compound, space group, system, method, volume per atom [Å^3/atom], measured
anatase-type ZrO2, -, uniaxial strain ε = -1.5% along [001], MACE-MPA-0 (machine-learned potential), 14.9, unstrained ZrO2 (P21/c): volume 11.74 Å³/atom (diffraction)
CoAgCu2, Pmm2, uniaxial strain ε = -0.8% along [001], EAM (force field), 13.3, -
In7GaTe4Se4, Pm, +1% uniaxial strain along [100], r2SCAN+D3(BJ), 32.3, -
TiTa, Cmmm, -, SevenNet-l3i5 (machine-learned potential), 17.6, -
Zn2NCl, P3m1, -, DFT-LDA, 15.6, -
HfZrCN, P2/m, -, rev-vdW-DF2, 12.3, -
zinc blende CdTe, F-43m, -, PBE+D3(BJ), 34.6, volume 34.01 Å³/atom (diffraction)
NaCl-type InTe, -, 4 GPa, r2SCAN meta-GGA, 27.9, InTe (Fm-3m) at ambient pressure: volume 29.22 Å³/atom (diffraction)